Computed values

With r2SCAN, we obtain for ordered Cd0.4Zn0.6S0.6Se0.4 (R-3m, No. 166) a theoretical density of 5.945 g/cc, an average nearest-neighbour interatomic distance of 2.620 Å, a unit-cell edge length a of 3.751 Å, a cell length c of 46.42 Å and an average nearest-neighbor distance at the 6-coordinate Zn site of 2.600 Å. With r2SCAN, we obtain for Pb3FeNb2O9 (P-3m1, No. 164) a theoretical density of 8.530 g/cc, an average nearest-neighbour interatomic distance of 2.146 Å, a unit-cell edge length a of 5.699 Å, a cell length c of 6.972 Å and an average nearest-neighbor distance at the 12-coordinate Pb site of 2.849 Å. With r2SCAN, we obtain for MgAuBi (P63/mmc) a theoretical density of 10.40 g/cc, an average nearest-neighbour interatomic distance of 2.980 Å, a unit-cell edge length a of 5.069 Å, a cell length c of 6.174 Å and an average nearest-neighbor distance at the 12-coordinate Mg site of 3.272 Å. With PBEsol, we obtain for CuCo5 (C2/m, No. 12) a theoretical density of 9.426 g/cc, an average nearest-neighbour interatomic distance of 2.424 Å, a unit-cell edge length a of 8.174 Å, a cell length b of 2.459 Å, a cell length c of 6.939 Å and an interaxial angle β in the conventional cell of 115.2 degrees. Calculations on Nb3Ru4Sn (R-3m, No. 166) with PBEsol yield a theoretical density of 10.67 g/cc, an average nearest-neighbour interatomic distance of 2.697 Å, a unit-cell edge length a of 4.419 Å, a cell length c of 22.14 Å and an average nearest-neighbor distance at the 14-coordinate Sn site of 2.917 Å. Calculations on Fe2Cr3O12 (P21/c, No. 14) with r2SCAN (remark: not the ground state) yield a theoretical density of 3.149 g/cc, an average nearest-neighbour interatomic distance of 1.675 Å, a unit-cell edge length a of 8.791 Å, a cell length b of 9.002 Å, a cell length c of 14.99 Å and an interaxial angle β in the conventional cell of 125.2 degrees. With r2SCAN, we obtain for Y3ScO6 (R3, No. 146) a theoretical density of 4.924 g/cc, an average nearest-neighbour interatomic distance of 2.166 Å, a unit-cell edge length a of 5.673 Å, a cell length c of 14.80 Å and an average nearest-neighbor distance at the 6-coordinate Sc site of 2.148 Å. Calculations on TaMo2S3Se3 (Cm, No. 8) with r2SCAN+D3(BJ) yield a theoretical density of 6.649 g/cc, an average nearest-neighbour interatomic distance of 2.457 Å, a unit-cell edge length a of 12.60 Å, a cell length b of 3.299 Å, a cell length c of 9.889 Å and an interaxial angle β in the conventional cell of 120.9 degrees. Calculations on PdCo3Au3In5 (P3m1, No. 156) with r2SCAN yield a theoretical density of 10.36 g/cc, an average nearest-neighbour interatomic distance of 2.695 Å, a unit-cell edge length a of 5.341 Å, a cell length c of 9.398 Å and an average nearest-neighbor distance at the 10-coordinate Co site of 2.678 Å. In experiments on BaCo2As2 (I4/mmm), a = 3.952, c = 12.646 Å (single crystal, 295 K, single-crystal X-ray diffraction). With PBEsol, we obtain for BaCo2As2 (I4/mmm, No. 139) a theoretical density of 7.201 g/cc, an average nearest-neighbour interatomic distance of 2.502 Å, a unit-cell edge length a of 3.821 Å, a cell length c of 12.79 Å and an average nearest-neighbor distance at the 4-coordinate Co site of 2.299 Å. Calculations on CuHg2GaS4 (Fmm2, No. 42) with r2SCAN yield a theoretical density of 6.222 g/cc and an average nearest-neighbour interatomic distance of 2.372 Å. With r2SCAN+rVV10, we obtain for NbWMoSe6 (P3m1, No. 156) a theoretical density of 7.417 g/cc, an average nearest-neighbour interatomic distance of 2.552 Å, a unit-cell edge length a of 3.359 Å, a cell length c of 19.40 Å and an average nearest-neighbor distance at the 3-coordinate Se site of 2.553 Å. Calculations on ZrGeSi4N8 (I-4, No. 82) with HSE06 yield a theoretical density of 4.316 g/cc, an average nearest-neighbour interatomic distance of 1.761 Å, a unit-cell edge length a of 6.731 Å, a cell length c of 6.595 Å and an average nearest-neighbor distance at the 4-coordinate Zr site of 2.010 Å. Calculations on La2Rh4PtBi3 (P-4m2, No. 115) with r2SCAN yield a theoretical density of 11.32 g/cc, an average nearest-neighbour interatomic distance of 2.780 Å, a unit-cell edge length a of 4.210 Å, a cell length c of 12.50 Å and an average nearest-neighbor distance at the 4-coordinate Pt site of 2.892 Å. Calculations on LaNa2BiS4 (P2/m, No. 10) with r2SCAN yield a theoretical density of 4.401 g/cc, an average nearest-neighbour interatomic distance of 2.875 Å, a unit-cell edge length a of 7.080 Å, a cell length b of 4.134 Å, a cell length c of 7.148 Å and an interaxial angle β in the conventional cell of 109.7 degrees. Experimentally, InI (orthorhombic, Cmcm) has a density of 5.39 g/cm³ (calculated from crystal structure). With HSE06, we obtain for InI (Fm-3m) a theoretical density of 4.616 g/cc, an average nearest-neighbour interatomic distance of 3.516 Å, a unit-cell edge length a of 7.032 Å and an average nearest-neighbor distance at the 6-coordinate I site of 3.516 Å.